Calculated properties

Ag1 Rh1 S2 in R3m; r²SCAN; E_form: -0.4 eV atom⁻¹
Ta5 W1 in P-3m1, at 4 gigapascals; SevenNet-l3i5 (machine-learned potential) (remark: without LO-TO splitting); maximum zone-center phonon frequency (no LO-TO splitting): 186 cm⁻¹
ordered In0.125Ga0.375Al0.5P in R3m; PBEsol; direction-averaged hole mass mh (harmonic mean): 0.376 m0; Hill shear modulus: 45.60 GPa; E_VRH: 115.6 GPa; C11: 152.0 GPa; C12: 52.27 GPa
Ba2Mg2SeS3 in Pmm2, +1% uniaxial strain along [001]; TASK; theoretical electronic band gap: 3.6 eV
AlB2-type TiB2; r²SCAN; average volume per atom: 9 A^3/atom [expt.: volume = 8.55 Å³/atom (diffraction)]
α-ThSi2-type LaGe2 in I41/amd, +1.5% uniaxial strain along [001], other dimensions held; LDA (remark: doubtful); DOS within ~0.2 eV of EF: 0.393 states/eV per atom
β-Sn in I41/amd, +0.5% uniaxial strain along [100]; MS-B86bl; DOS within ~0.2 eV of EF: 0.467 states/eV per atom; Fermi velocity averaged over the Fermi surface: 12.97 10⁵ m/s
Ge1 O4 Zr1 in I-4m2; r²SCAN; ρ_calc: 5.068 g/cc; mean nearest-neighbour (NN) spacing: 1.927 Å; a-axis lattice constant: 3.824 Å; lattice constant c: 10.21 Å; mean Ge-site bond distance (CN = 6): 1.925 Å
ordered K2Si0.5Ge0.5As2 in I222; r2SCAN50; theoretical electronic band gap: 3.8 eV
Ag1 Ga1 Ge1 S3 Se1 in P1; r2SCAN+D3(BJ)-ATM; electron effective mass: 0.28 m0
ordered Rb0.5K0.5CaP in P4mm; r²SCAN; E_form: -1.0 eV atom⁻¹
Li1 Sb1 Sr1 in P-6m2; optB88-vdW; theoretical electronic band gap: 0.3 eV
CrC in Fm-3m; r²SCAN; a-axis lattice constant: 4.136 Å; ρ_calc: 6.008 g/cc; mean nearest-neighbour (NN) spacing: 2.068 Å; average distance from Cr to its 6 nearest neighbors: 2.068 Å [expt.: a = 4.03 Å (NaCl type)]
Se1 Sn3 Te2 in P3m1; HSE06; theoretical electronic band gap: 0.4 eV
Mg1 Na2 S4 Sn1 in I-4; PBEsol (remark: doubtful: it relaxed to a cell whose proportions differ from the given one's by over 8%); E_form: -1.0 eV atom⁻¹
Au5 In1 Sb1 in P4/mmm; r²SCAN; E_form: 0.0 eV atom⁻¹
cubic TaC; HSE06; DOS within ~0.4 eV of EF: 0.244 states/eV per atom
ordered ZrPtSTe2.5Se0.5 in Cm; r2SCAN+D3(BJ); average volume per atom: 25 A^3/atom
ordered Mg0.5Zn0.5Te in P-4m2, biaxially strained by +1.5% in the (100) plane, cell otherwise fixed; HSE06; theoretical minimum direct band gap: 2.320 eV
ordered Sn0.5Ge0.5 in C2/m; PBEsol; mean Sn-site bond distance (CN = 7): 2.990 Å
Cd1 Na2 O4 Zr1 in I-4; r²SCAN (remark: without LO-TO splitting); maximum zone-center phonon frequency (no LO-TO splitting): 706 cm⁻¹
Br1 H1 S1 Tl2 in P4mm; HSE06 (remark: without LO-TO splitting); maximum zone-center phonon frequency (no LO-TO splitting): 2686 cm⁻¹
C3 Ge2 Si5 in I-4m2, biaxial ε∥ = -1.6%, (001) plane; r²SCAN (remark: doubtful); total energy per atom referenced to zero strain: 3.365 meV/atom
In2GaAl2N5 in I-4m2; HSE06; theoretical minimum direct band gap: 2.165 eV